Simulation summary

According to HISS, Sn1 Te4 Tl2 Zn2 in No. 12 has a volume of 32.0 Å³/atom.
At the SOGGA level, O4 V1 Y1 in No. 141 shows a volume of 13.1 Å³/atom. Experiment gives it a volume of 13.28 Å³/atom (diffraction).
At the DFT-PBEsol level, Ag1 Au1 Ba2 In2 Se2 Te4 in No. 38 shows a volume of 28.3 Å³/atom.
At the DFT (r2SCAN) level, Pt10SnGe in P-1 shows a volume of 15.7 Å³/atom.